DFT results

DFT (PBEsol) run on Ta2HfSiC3 (R3m, no. 160) finished: N(E) within ~0.2 eV of EF = 0.429 states/eV per atom
WC run on Sr-Pt-Sn compound Sr5Pt2Sn (I4/mcm, no. 140) finished: N(E) within ~0.4 eV of EF = 0.521 states/eV per atom
rSCAN run on MgAg2Mn2O6 (magnesium silver manganese oxide) (R-3, no. 148) finished: net magnetic moment μ = 0.55 μ_B/atom
mBEEF run on Hf2Cu2GaSiAs2 (P-4m2) finished: enthalpy of formation = -0.54 eV per atom
MACE-MPA-0 (machine-learned potential) run on ScCo2 (Fd-3m) finished: polycrystalline longitudinal elastic wave velocity vl = 5.668 km s⁻¹, aggregate shear-wave velocity VS = 2.793 km s⁻¹, θD from the mean sound velocity = 390.6 K; vs measured: Debye temperature = 457 K (MgCu2 type, calorimetric, extrapolated to 0 K)
DFT (PBEsol) run on Mn3Co4Ga (I4/mmm) finished: mean atomic volume = 11.1 Å3/atom
r2SCAN+rVV10 run on NiGeO3 (R32, no. 155), ordered R32 structure with 88% unlike-atom pairs (remark: not the ground state) finished: mh* (harmonic average over directions) = 1.968 m_e, highest spin moment of any atom = 1.663 Bohr magnetons
DFT-LDA run on V-Pt compound VPt3 (P63/mmc, no. 194) finished: net magnetic moment μ = 0.00 μ_B/atom; vs measured: VPt3 (Pm-3m): saturation moment per atom = 0.025 μB (4.2 K, high-field magnetization to 150 kOe)